Simulation summary

HSE03 run on hexagonal NaK5Se3 (space group P-62m) finished: theoretical direct band gap = 1.778 eV
LDA run on beta-VLi3O4, -0.75% biaxial strain parallel to (001) finished: theoretical direct band gap = 4.050 eV; vs lab value: unstrained VLi3O4 (Pmn21): optical gap = 3.87 eV (single crystal, UV-visible transmission edge)
GW (G0W0@PBE) run on zinc-blende CdS finished: theoretical direct band gap = 1.929 eV; vs lab value: band gap = 2.4 eV (sphalerite)
PBE+D3(BJ) run on Mo2Se3Te (space group P3m1), -1% biaxial strain in the (0001) plane finished: theoretical direct band gap = 1.227 eV; vs lab value: Mo2Se3Te (alloy, P63/mmc): optical gap = 1.42 eV (1 layer, photoluminescence peak)
PBE run on In2TeSe, sheet finished: theoretical direct band gap = 1.133 eV
HSE06@PBE run on rhombohedral SnZn2SiO6 (space group R3), under biaxial strain of +2.4% in the (0001) plane, other dimensions fixed finished: theoretical direct band gap = 3.878 eV
HSE06@PBE run on C (space group Fd-3m) finished: theoretical direct band gap = 6.903 eV; vs lab value: smallest direct gap = 7.3 eV (diamond)
HSE06@PBE run on trigonal GeBiSb3Te7 (space group P3m1) (remark: doubtful: the step to a band edge, which was taken from another method's bands, may not hold here) finished: theoretical direct band gap = 0.352 eV
r2SCAN+D4 run on orthorhombic La2Cl3I3 (space group Amm2) finished: theoretical direct band gap = 2.246 eV
PBE0@PBE run on trigonal ZnCdMg2O4 (space group P3m1) finished: theoretical direct band gap = 3.148 eV
r²SCAN run on InGa2AlSb4 (space group R3m), -3% uniaxial strain along [0001] finished: theoretical direct band gap = 0.239 eV
PBE run on HfWO5 (space group Pmc21), on the lattice of TiWO5 finished: theoretical direct band gap = 3.147 eV
PBE0@PBE run on tetragonal SnSiO4 (space group P-42_1m) finished: theoretical direct band gap = 4.654 eV
HSE06@PBE run on monoclinic SbSI (space group P2_1/m) finished: theoretical direct band gap = 2.103 eV; vs lab value: SbSI (phase not stated): smallest direct gap = 2.03 eV (thermoabsorption)
HSEsol run on monoclinic AlGa2In3P6 (space group Cm) finished: theoretical direct band gap = 1.541 eV
HSE06 run on trigonal GeBi2Sb2Te7 (space group P3m1) (remark: doubtful: the step to a band edge, which was taken from another method's bands, may not hold here) finished: theoretical direct band gap = 0.516 eV
WC run on tetragonal SnZrSr2O6 (space group I4/m) finished: theoretical direct band gap = 3.784 eV
PBE run on zinc-blende ScN finished: theoretical direct band gap = 2.428 eV; vs lab value: ScN (rock-salt, Fm-3m): smallest direct gap = 2.1 eV
PBEsol run on rhombohedral SnCd2Pb2S5 (space group R3m) finished: theoretical direct band gap = 0.416 eV
r²SCAN run on Cd2SeSO6 (space group Pm), on the lattice of Pb2SeSO6 finished: theoretical direct band gap = 2.939 eV
HSE06@PBE run on Al3P2As (space group P3m1), +1% uniaxial strain along [0001] finished: theoretical direct band gap = 2.603 eV
r²SCAN run on tetragonal Zn4MgO5 (space group I-4m2) finished: theoretical direct band gap = 1.544 eV; vs lab value: Zn0.8Mg0.2O (alloy, Fm-3m): smallest direct gap = 4.73 eV (film, abstract says band gap)
HSE06@PBE run on rhombohedral Al2MgO4 (space group R3m), -1.5% biaxial strain parallel to (0001) finished: theoretical direct band gap = 6.315 eV
r2SCAN+rVV10 run on orthorhombic AlGa3B2N6 (space group Amm2), P = 0.5 GPa finished: theoretical direct band gap = 2.343 eV